| formula | space group | system | experiment | functional | result |
|---|---|---|---|---|---|
| AgAl₃ | P-6m2, #187 | - | - | DFT-PBEsol | density of states N(E) averaged over approximately EF ± 0.2 eV 0.328 states/eV per atom; average Fermi velocity 10.30 10⁵ m/s; orientationally averaged unscreened plasma frequency 8.789 eV; intraband plasma energy for polarisation parallel to the basal plane 8.726 eV; intraband plasma frequency ωp (E ∥ c) 8.912 eV; direction-averaged ρλ 7.829 10⁻¹⁶ Ω m² |
| beta-H₂CdO₂ | - | -2.4% biaxial strain in the (0001) plane, other dimensions held | - | PBE+D3(BJ) | mh* (harmonic average over directions) 1.115 m₀; strain energy per atom 6.362 meV per atom; average in-plane stress (tensile positive) -4.236 GPa |
| W2IrCu | Pmm2 | - | - | DFT-PBEsol | K0 308 GPa |
| MgTe | Fm-3m, #225 | - | MgTe (F-43m): band gap = 3.6 eV | WC | theoretical energy band gap 0.47 eV |
| zinc-blende BP | F-43m, #216 | at 20 GPa | BP (F-43m) at ambient pressure: electron mobility = 120 cm²/(V s) (300 K, drift mobility, purest material), hole mobility = 500 cm²/(V s) (300 K, drift mobility, purest material) | PBEsol on HSE06 bands + spin-orbit coupling | spherically averaged electron mobility μn (300 K) 1089 cm²/(V s); direction-averaged hole drift mobility at 300 K 842.6 cm²/(V s) |
| ordered MgTe₀.₅Se₀.₅ | Cm, #8 | - | - | DFT-PBEsol | average electron effective mass 0.19 m₀ |
| rock-salt ScN | - | at 1.5 GPa | ScN (Fm-3m) at ambient pressure: volume = 10.94 Å³/atom (diffraction) | DFT (r2SCAN) | volume 11.3 A^3/atom |
| Ta₂VWC₂ | P3m1, #156 | - | - | MACE-MPA-0 (machine-learned potential) | C44 101.0 GPa; Poisson's ratio (Hill) 0.308; longitudinal sound speed in the polycrystalline material 5.821 km/s; transverse wave speed cT in a polycrystalline solid 3.067 km/s; θD from the mean sound velocity 435.5 K |
| hcp Y | P6₃/mmc, #194 | +1% biaxial strain in the (0001) plane | - | DFT-PBEsol | bulk resistivity × MFP, basal plane 14.60 10⁻¹⁶ Ω m²; ρ0λ along c 6.211 10⁻¹⁶ Ω m²; strain energy per atom 1.604 meV per atom; average in-plane stress (tensile positive) 0.843 GPa |
| c-BN | - | -1.5% uniaxial strain along [110] | unstrained BN (cubic, F-43m): band gap = 6.5 eV | DFT-PBE | theoretical energy band gap 4.32 eV |
| NbRuRhGa | P4mm, #99 | - | - | r2SCAN+D3(BJ) | heat of formation -0.51 eV atom⁻¹ |
| ZnO | F-43m, #216 | -1.2% biaxial strain in the (001) plane | unstrained ZnO (P63mc): volume = 11.90 Å³/atom (293 K, diffraction) | DFT-PBE | volume 12.2 A^3/atom |
| NiCuAl | P3m1, #156 | - | - | PET-OMAD-S (machine-learned potential) | C44 56.17 GPa; Poisson's ratio (Hill) 0.314; longitudinal sound speed in the polycrystalline material 5.712 km/s; transverse wave speed cT in a polycrystalline solid 2.976 km/s; θD from the mean sound velocity 432.4 K |
| TiRhAl₂ | P4/mmm, #123 | - | - | DFT-PBE | bulk resistivity × MFP, basal plane 8.850 10⁻¹⁶ Ω m²; ρ0λ along c 15.61 10⁻¹⁶ Ω m² |
| In₂AlAs₂Sb | I-4m2, #119 | - | - | DFT (LDA) | heat of formation -0.22 eV atom⁻¹ |
| SrAg₅ | P6/mmm, #191 | - | volume = 21.29 Å³/atom (diffraction) | PET-OMAD-S (machine-learned potential) | volume 20.8 A^3/atom |